Simulation summary

vdW-DF2 gives chalcopyrite CuInSe2 (I-42d) an enthalpy of formation of -0.5 eV/atom. In the lab, CuInSe2 (I-42d) shows a formation enthalpy of -200 kJ/mol.
BLYP predicts that FeB-type lanthanum monosilicide has an enthalpy of formation of -0.6 eV/atom. In the lab, it shows a formation enthalpy of -130 kJ/mol (298 K).
rVV10 predicts that wulfenite (lead molybdate) (I4₁/a, tetragonal) has a rigidity modulus μ of the isotropic aggregate of 26.7 GPa, an isotropic Young's modulus of 71.6 GPa, an isotropic Poisson ratio ν of 0.340, a stiffness matrix element C11 of 111 GPa, a stiffness matrix element C12 of 68.8 GPa and a stiffness matrix element C13 of 54.7 GPa. Experimentally, it has a shear modulus of 25 GPa (wulfenite, single crystal, 298 K, isotropic average), a Young's modulus of 66 GPa, a Poisson's ratio of 0.35, a C11 of 108 GPa (experiment of Gabrielyan 1975), a C12 of 68 GPa (ultrasound velocities) and a C13 of 52.8 GPa (single crystal).
RPBE predicts that K₂ZnSn₂Se₆ (P4/ncc, tetragonal) (remark: it relaxed far from the starting structure) has a lattice constant a of 8.884 angstrom and a cell length c of 20.235 angstrom. Experimentally, it has a = 8.151, c = 19.57 Å (293 K, diffraction).
r2SCAN gives BGO (bismuth germanate) an optical dielectric constant of 4.20. Experimentally, Bi4Ge3O12 (I-43d) has an electronic permittivity of 4.335 (cubic eulytite, single crystal, 300 K, IR reflectivity).
r²SCAN+rVV10, Reuss's bound, as under hydrostatic pressure predicts that NZP-type RbTi₂(PO₄)₃ has a bulk elastic modulus of 123 GPa. As measured, it has a bulk modulus of 104 GPa (R-3c, single crystal, high-pressure single-crystal XRD).
BEEF-vdW gives B19 TiPd (Pmma) a net magnetization of 0.0 μB per atom.
vdW-DF2 gives UAl3 (Pm-3m) a local spin moment on U of 2.25 μ_B.
HSE06+D3 predicts that zinc-blende indium phosphide (F4̄3m, cubic) has a stiffness matrix element C33 of 107 GPa, a stiffness matrix element C44 of 48.5 GPa and a stiffness matrix element C66 of 48.5 GPa. In the lab, it shows a C44 of 46 GPa (single crystal, 298 K).
HSE06+D3 gives cesium antimony bromide (P3̄m1, trigonal) an atomic volume of 36 Å3/atom. When Cs3Sb2Br9 (P-3m1) is measured, the volume is 37.80 Å³/atom (diffraction).
MS2 predicts that zirconium tin carbide MAX phase (P6₃/mmc, hexagonal) has a stiffness matrix element C33 of 242 GPa, a stiffness matrix element C44 of 98.5 GPa and a stiffness matrix element C66 of 88.2 GPa.
HSE06 gives PbTaSe₂ (P6̄m2, hexagonal) an enthalpy of formation of -0.8 eV/atom.